rhombohedral MnO (R-3m), -3.6% biaxial strain in the (0001) plane by PBEsol => volume per atom 10 Å³/atom; vs observed: unstrained MnO (Fm-3m): volume 10.99 Å³/atom (diffraction)
tetragonal Ga2CdCoSr (P4/mmm) by TM => volume per atom 21 Å³/atom
hexagonal AlLiO2 (P63/mmc) by MS-PBEl => volume per atom 10 Å³/atom; vs observed: AlLiO2 (P41212): volume 10.52 Å³/atom (diffraction)
orthorhombic MoSi3C4 (Fmm2), Amm2 order by r2SCAN => volume per atom 11 Å³/atom
orthorhombic AuGa3Ag12 (Fmm2) by r2SCAN => volume per atom 17 Å³/atom
tetragonal Ag2BaAs2 (I4/mmm), +0.8% uniaxial strain along [001] by PET-MAD-S 1.6 (machine-learned potential) => volume per atom 24 Å³/atom; vs observed: unstrained Ag2BaAs2 (I4/mmm): volume 23.02 Å³/atom (295 K, diffraction)
tetragonal InSbSe2 (P4/mmm) by PBEsol => volume per atom 25 Å³/atom
B1 InN by r2SCAN+SOC => volume per atom 13 Å³/atom; vs observed: InN (P63mc): volume 15.39 Å³/atom (diffraction)
monoclinic ordered Ag4Al1.5Ga1.5 (Pm), Pm order with 29% unlike pairs by r2SCAN => volume per atom 17 Å³/atom
rhombohedral Hf3S5Se (R3) by rev-vdW-DF2 => volume per atom 23 Å³/atom
tetragonal InCo2Mg (P4/mmm) by mBEEF => volume per atom 14 Å³/atom
orthorhombic SnSSe (Cmc21) by r2SCAN+D3(BJ) => volume per atom 25 Å³/atom
layered perovskite Ta2SrK2O7, -2% uniaxial strain along [110] by r2SCAN => volume per atom 14 Å³/atom; vs observed: unstrained Ta2SrK2O7 (I4/mmm): volume 14.42 Å³/atom (diffraction)
tetragonal Al3N2As (I-4m2), -1.5% biaxial strain in the (001) plane by PET-OMAD-S (machine-learned potential) => volume per atom 14 Å³/atom
Mg2RhIn (Cmcm) by r2SCAN => volume per atom 18 Å³/atom
SnGe2SeTe2 (I4/mmm) by PBEsol => volume per atom 26 Å³/atom
orthorhombic W4TaZrHf2Si4 (Amm2) by optB88-vdW => volume per atom 16 Å³/atom
monoclinic Ga2Sb2Se3Te3 (P2/m) by HSE06+D3(BJ) => volume per atom 25 Å³/atom
tetragonal CoRhCaP2 (I-4m2), at 12 GPa by PBEsol => volume per atom 13 Å³/atom
tetragonal Sb4GaAs5 (I-4) by PBEsol => volume per atom 27 Å³/atom
rhombohedral PtRh3Ca2 (R-3m), at 5 GPa by PBEsol => volume per atom 17 Å³/atom
Mg2V2O7 (P-1), -1.5% biaxial strain in the (001) plane by PBEsol => volume per atom 12 Å³/atom; vs observed: unstrained Mg2V2O7 (P-1): volume 12.13 Å³/atom (diffraction)
hexagonal SnY2C (P63/mmc), -3.6% uniaxial strain along [11-20] by HSE06 => volume per atom 22 Å³/atom
Ir2RhTe8 (P-1) by r2SCAN => volume per atom 25 Å³/atom